Simulation summary

At the DFT (PBEsol) level, monoclinic ZrO₂ (uniaxial strain ∥ [010]: +2%) shows an average volume per atom of 12 Å^3/atom. When unstrained ZrO2 (P21/c) is measured, the volume is 11.74 Å³/atom (diffraction).
At the DFT (PBE) level, beta-cristobalite SiO2 (I-42d) (+1% biaxial strain in the (001) plane) shows an average volume per atom of 16 Å^3/atom. Measurements on unstrained SiO2 (P3221) find a volume of 12.56 Å³/atom (diffraction).
According to DFT (PBEsol), Sr₂ZrTiO₆ (Fm3̄m, no. 225) has an average volume per atom of 13 Å^3/atom.
At the DFT (PBEsol) level, ScGaP₂O₈ (P4̄, no. 81) shows an average volume per atom of 17 Å^3/atom.
According to PBE+U, Ca2InVO6 (C2/m) has an average volume per atom of 12 Å^3/atom.
According to MACE-MPA-0 (machine-learned potential), Hf3Cr2Al3 (P63/mcm) has an average volume per atom of 17 Å^3/atom.
According to Stillinger-Weber (force field), Hg₇S₂Se₅ (R3m, no. 160) has an average volume per atom of 27 Å^3/atom.
At the revPBE level, tetragonal WSi₂ (-0.5% (100) biaxial strain) shows an average volume per atom of 14 Å^3/atom. Measurements on unstrained WSi2 (I4/mmm) find a volume of 13.48 Å³/atom (diffraction).
At the DFT (PBE) level, Ni4GeSi3 (P21) shows an average volume per atom of 13 Å^3/atom.
At the DFT (PBE) level, Cr₂SiP₄ (Pnma, no. 62) shows an average volume per atom of 13 Å^3/atom.
According to PET-OMat-S (machine-learned potential), Pt₂S₂SeTe (Cm, no. 8) (uniaxial strain ∥ [100]: -3%) (remark: doubtful: it relaxed to a cell whose proportions differ from the given one's by over 8%) has an average volume per atom of 21 Å^3/atom.
According to DFT (PBE), Li4Sr (P63/mmc) (-1.2% uniaxial strain along [0001]) has an average volume per atom of 27 Å^3/atom.
At the DFT (PBE) level, NdFe₂BAs (Cmcm, no. 63) shows an average volume per atom of 15 Å^3/atom.
According to SevenNet-0 (machine-learned potential), Mg₄As₂O₉ (P3̄, no. 147) (under an applied pressure of 4 GPa) has an average volume per atom of 10 Å^3/atom.
According to DFT (PBEsol), Ga₄Al₂P₅Sb (Pm, no. 6) has an average volume per atom of 22 Å^3/atom.
At the DFT (PBEsol) level, CuNi₄GaSe₈ (F4̄3m, no. 216) (-1.5% (110) biaxial strain) shows an average volume per atom of 18 Å^3/atom.